DFT results

[DFT-PBEsol] Sc2HfIn3 (P4/mmm, no. 123), (101) face, 6.1 Å thick: surface energy = 1.46 J/m²
[HSE12] MgGeN2 (P21/c, no. 14), (001) face, 8.3 Å thick: calculated smallest direct gap = 2.598 eV [measured: MgGeN2 (Pna21): band gap = 4.28 eV (film, optical transmittance)]
[optB88-vdW] Ba2Au4ZnGe3 (P-4m2, no. 115) (remark: doubtful: it includes the strain energy of another functional's geometry): formation energy = -0.56 eV per atom
[DFT-PBEsol] ordered Sr0.5Ca0.5CuAs (P-3m1, no. 164), (11-20) face, 6.3 Å thick: electron affinity = 3.75 eV
[DFT-HSE06] V3Mo (Fm-3m, no. 225), (110) face, 6.4 Å thick: density of states within about 0.2 eV of the Fermi level = 0.916 states/eV per atom
[DFT (LDA)] NiAg5Cu6Sn4 (Pm, no. 6): density of states within about 0.4 eV of the Fermi level = 0.312 states/eV per atom
[DFT-PBEsol] InGa2AlSe6 (C2/c), (001) surface, 9.8 Å film: calculated band gap = 1.25 eV
[PET-OMAD-S (machine-learned potential)] LiMgAs (F-43m): volume = 19.4 Å³ per atom
[optB88-vdW] ordered Sn0.125Ge0.25Si0.625 (I-42m, no. 121) (remark: doubtful: the k-points may have missed a band edge, or a crossing of bands): calculated widest gap near the Fermi level = 0.745 eV, calculated gap between filled and empty levels = 0.745 eV
[DFT-r2SCAN] LaHfGe3 (P63/mmc, no. 194), (11-20) face, 9.6 Å thick: mean distance to the nearest neighbour = 2.672 Å, distance between the film's outermost nuclei = 9.046 Å, shortest distance between two atoms = 2.502 Å
[r2SCAN+D3(BJ)-ATM] VAgAl2 (P4/mmm, no. 123), (110) face, 9.7 Å thick: density of states within about 0.2 eV of the Fermi level = 0.351 states/eV per atom
[r2SCAN+D3(BJ)] Zr2TaSnSe8 (Pm, no. 6): lattice constant a = 9.027 Å, lattice constant b = 3.708 Å, lattice constant c = 9.033 Å, density = 6.132 g/cm³, mean distance to the nearest neighbour = 2.639 Å, β of the conventional cell = 93.82 °